DFT results

With r²SCAN, we obtain for YF3 in Pm-3m a volume per atom of 20.6 Å³/atom. In the lab, YF3 (Pnma) shows a volume of 11.96 Å³/atom (diffraction).
Calculations on Bi2Sb2SeTe5 in Pm with PET-MAD-S 1.6 (machine-learned potential) yield a ΔHf of -0.24 eV atom⁻¹.
With optB88-vdW, we obtain for In2GaAlO6 in Cm (remark: doubtful: the differences between the cells may be largely numerical noise or rounding) a me* of 0.25 m_0.
Calculations on Ge3Si7 in Cm (-1% biaxial strain in the (100) plane) with GFN1-xTB (tight binding) yield a calculated band-gap energy of 0.31 eV. Experiment gives Si0.7Ge0.3 (alloy, amorphous) an optical gap of 1.55 eV (film, hydrogenated (a-Si1-xGex:H), glow discharge).
Calculations on WTiSi2 in Pmc21 with WC+SOC yield a calculated band-gap energy of 0.00 eV.
With SevenNet-l3i5 (machine-learned potential), we obtain for ordered Al0.75In0.25N in C2/m a ΔHf of -0.72 eV atom⁻¹.
Calculations on MgS in P63mc ((0001) in-plane biaxial strain of -3%) with PBEsol yield a me* of 0.25 m_0.
With optB88-vdW, we obtain for Ba2AgSb in Fm-3m a lowest Γ-point phonon frequency excluding acoustic modes (imaginary reported as negative) of 63.96 cm-1.
Calculations on Nd2SbO2 in I4/mmm ((110) in-plane biaxial strain of +2%) with PBE (remark: doubtful: the reference from which the result counts may be unsound) yield an E_strain of -47.39 meV atom⁻¹.
Calculations on ordered GaP0.2As0.8 in R3m with SevenNet-l3i5 (machine-learned potential) yield a c44 of 27.78 GPa.
With PBE+D3(BJ), we obtain for rhombohedral SbI3 in R-3 (at 4 GPa) a lowest Γ-point phonon frequency excluding acoustic modes (imaginary reported as negative) of 44.54 cm-1, a mean high-frequency relative permittivity of 10.65 and a directionally averaged long-wavelength refractive index of 3.264. Experiment gives SbI3 (R-3) at ambient pressure an electronic permittivity of 4.4 (along c) and a refractive index of 2.78 (at 589 nm, 298 K).
Calculations on ordered Ga0.8Al0.2As in R3m with PBE yield a hole effective mass mh* harmonically averaged over directions of 0.065 m_0.